2H-SnS2 [P-3m1] (+1.5% shear strain between [1-100] and [0001]) was studied in rev-vdW-DF2 (remark: without LO-TO splitting), where its highest zone-center phonon frequency equals 328 cm-1. As measured, unstrained SnS2 (P-3m1) has a highest zone-centre phonon of 339 cm⁻¹ (single crystal, room-temperature far-infrared reflectivity).

NaBeAs [#187] was studied in DFT (PBEsol) (remark: without LO-TO splitting), where its highest zone-center phonon frequency equals 590 cm-1.

Within DFT (r2SCAN), PtZnIn [#216] (remark: without LO-TO splitting) is found to have a highest zone-center phonon frequency of 160 cm-1.

Hg4S2SeTe [#121] was studied in DFT (PBEsol) (remark: without LO-TO splitting), where its highest zone-center phonon frequency equals 250 cm-1.

WC-type niobium nitride ([11-20], [1-100] shear strain component = +1.5%) was studied in DFT (PBEsol) (remark: without LO-TO splitting), where its highest zone-center phonon frequency equals 547 cm-1.

Within HISS, magnesium orthogermanate [#227] (-1.5% axial strain in the [001] direction) (remark: without LO-TO splitting) is found to have a highest zone-center phonon frequency of 824 cm-1. Experimentally, unstrained Mg2GeO4 (Fd-3m) has a highest zone-centre phonon of 777 cm⁻¹ (powder, Raman).

Within DFT (r2SCAN), Nb3Fe [#225] (remark: doubtful: a missing or small moment may come from starting with too little spin, or none; without LO-TO splitting) is found to have a highest zone-center phonon frequency of 234 cm-1.

gamma-indium monoselenide [#160] (uniaxial ε_[1-100] = -3%, ε⊥ = 0) was studied in rVV10 (remark: without LO-TO splitting), where its highest zone-center phonon frequency equals 218 cm-1. In experiments on unstrained InSe (gamma (layered), R3m), the highest zone-centre phonon is 227 cm⁻¹ (Raman).

Within DFT (PBEsol), silver aluminum selenide [#156] (uniaxial ε_[1-100] = +1.5%, ε⊥ = 0) (remark: without LO-TO splitting) is found to have a highest zone-center phonon frequency of 354 cm-1.

Within DFT (r2SCAN), Ba2PtAu [#38] (remark: without LO-TO splitting) is found to have a highest zone-center phonon frequency of 106 cm-1.

CuNb2Sb3 [#115] (+0.75% axial strain in the [001] direction) was studied in PET-MAD-S 1.6 (machine-learned potential) (remark: without LO-TO splitting), where its highest zone-center phonon frequency equals 208 cm-1.

Within DFT (r2SCAN), NbNi2Cu [#123] (at the lattice parameters of NbIr2Cu) (remark: without LO-TO splitting) is found to have a highest zone-center phonon frequency of 161 cm-1.

CsHg2 [#74] was studied in PET-OMat-S (machine-learned potential) (remark: doubtful: it relaxed to a cell whose proportions differ from the given one's by over 8%; without LO-TO splitting), where its highest zone-center phonon frequency equals 61 cm-1.

MnCoNiCd [#216] was studied in hybrid DFT (HSE06) (remark: without LO-TO splitting), where its highest zone-center phonon frequency equals 218 cm-1.

Within hybrid DFT (HSE06), Ta2GeC [P63/mmc] (remark: without LO-TO splitting) is found to have a highest zone-center phonon frequency of 662 cm-1.

Within PET-OMat-S (machine-learned potential), Zr4PdAg [#123] (remark: without LO-TO splitting) is found to have a highest zone-center phonon frequency of 196 cm-1.